Calculated properties

CaPdBN (P4/nmm), C substituting for N, 1 in 8; r2SCAN; cell parameter a 3.766 angstrom; c lattice constant 7.639 angstrom; ⟨d_NN⟩ at the dopant site 1.428 angstrom; relative variation of the volume per atom 0.699 %
clinopyroxene magnesium metagermanate (C2/c); r2SCAN; cell parameter a 9.603 angstrom; unit cell dimension b 8.931 angstrom; c lattice constant 5.163 angstrom; conventional unit cell angle β 100.8 deg; vs measured: a = 9.604, b = 8.937, c = 5.16 Å (298 K, X-ray powder diffraction, on the paper's own axes)
AuCo3N (Pm-3m); PBEsol; cell parameter a 3.775 angstrom; density 11.97 g/cc; mean nearest-neighbour (NN) spacing 2.044 angstrom; mean interatomic distance between cobalt and its 2 nearest neighbouring atoms 1.888 angstrom
LiNbCl6 (R-3), W substituting for Nb, 1 in 4; r2SCAN; cell parameter a 6.217 angstrom; c lattice constant 16.93 angstrom; mean distance between the dopant and its 6 nearest neighbours 2.333 angstrom; relative variation of the volume per atom -0.696 %
AlIn4ScN6 (P3m1); r2SCAN; cell parameter a 3.464 angstrom; c lattice constant 16.77 angstrom
LuLiRb2Cl6 (Fm-3m); PBEsol; cell parameter a 10.16 angstrom; vs measured: a = 10.269 Å (elpasolite (cubic K2NaAlF6 type), powder X-ray diffraction)
AgNiCaGe (P4/nmm); r2SCAN; cell parameter a 3.969 angstrom; c lattice constant 10.05 angstrom
AuNi2CoN (P2/m), C substitutional on N (C_N), 1 in 6; PBEsol; cell parameter a 3.731 angstrom; unit cell dimension b 3.808 angstrom; c lattice constant 3.808 angstrom; mean distance between the dopant and its 6 nearest neighbours 1.886 angstrom; relative variation of the volume per atom 0.092 %
Mo6W5V (Immm), Pb substitutional on Mo (Pb_Mo) (next to 2 V and 6 W), 1 in 12; r2SCAN; cell parameter a 4.467 angstrom; unit cell dimension b 6.329 angstrom; c lattice constant 13.44 angstrom; mean distance between the dopant and its 8 nearest neighbours 2.836 angstrom; relative variation of the volume per atom 1.782 %
In4CdSb4S (Cm), Ge substitutional on Sb (Ge_Sb) (site 4 of 4), 1 in 12; r2SCAN; cell parameter a 7.851 angstrom; unit cell dimension b 4.535 angstrom; mean distance between the dopant and its 4 nearest neighbours 2.616 angstrom; relative variation of the volume per atom -1.398 %
Al4InAs2Sb3 (R3m); r2SCAN; cell parameter a 4.278 angstrom; c lattice constant 52.62 angstrom
GaIn3Pt2Ca2 (Cm), Hf substitutional on Ca (Hf_Ca) (next to 3 Ga, 7 In and 3 Pt), 1 in 8; r2SCAN; cell parameter a 10.39 angstrom; unit cell dimension b 4.385 angstrom; c lattice constant 7.511 angstrom; mean distance between the dopant and its 13 nearest neighbours 3.221 angstrom; relative variation of the volume per atom -1.750 %
Pt3Fe2V, slab cut parallel to the (110) plane, about 8 Å thick ({110} on the underlying tetragonal axes); PBEsol (remark: doubtful); cell parameter a 3.799 angstrom; unit cell dimension b 11.24 angstrom; mean nearest-neighbour (NN) spacing 2.612 angstrom; distance between the outermost atomic planes 5.702 angstrom
high-pressure delta-vanadium pentoxide, Mo substitutional on vanadium (Mo_V), 1 in 12; r2SCAN; cell parameter a 11.93 angstrom; unit cell dimension b 4.674 angstrom; c lattice constant 5.340 angstrom; mean distance between the dopant and its 3 nearest neighbours 1.780 angstrom; relative variation of the volume per atom 1.169 %
Pd3Ge4 (R-3m), Cd substitutional on Pd (Cd_Pd) (next to 7 Ge and 1 Pd), 1 in 12; r2SCAN; cell parameter a 3.973 angstrom; c lattice constant 27.34 angstrom; mean distance between the dopant and its 8 nearest neighbours 2.775 angstrom; relative variation of the volume per atom 2.290 %
Fe2BaH6 (P6/mmm); r2SCAN; cell parameter a 4.557 angstrom; c lattice constant 5.156 angstrom; density 4.569 g/cc; mean nearest-neighbour (NN) spacing 1.816 angstrom; closest atom–atom distance 1.702 angstrom